Calculated properties

Experiment gives YGa2 (P6/mmm) a = 4.2, c = 4.1 Å. YGa$_2$ (P6/mmm, No. 191) was studied in DFT (r2SCAN), where its lattice constant a equals 4.177 Å, its lattice constant c equals 4.132 Å, its density equals 6.075 g/cm³, its mean distance to the nearest neighbour equals 2.666 Å and its mean distance from Y to its 12 nearest neighbours equals 3.175 Å.
A $\mathrm{Nb_{Ga}}$ center in TlSe-type In$_{0.5}$Ga$_{0.5}$Te (1-in-8 replacement) was studied in DFT (r2SCAN), where its lattice constant a equals 8.545 Å, its lattice constant c equals 6.828 Å, its mean distance from the doped site to its 4 nearest neighbours equals 2.739 Å and its change in volume per atom equals 0.656 %.